K3Na3Nb8P5O35 (R32): calculated and measured properties

Lattice constant a. Experiment gives 8.961 Å (diffraction). Calculations give 9.008 Å with GGA-PBEsol.

Lattice constant c. In the lab it is 30.204 Å (diffraction). Calculations give 30.38 Å with GGA-PBEsol.

Volume. Measurements give 12.97 Å³/atom (diffraction). Calculations give 13.18 Å³/atom with r²SCAN.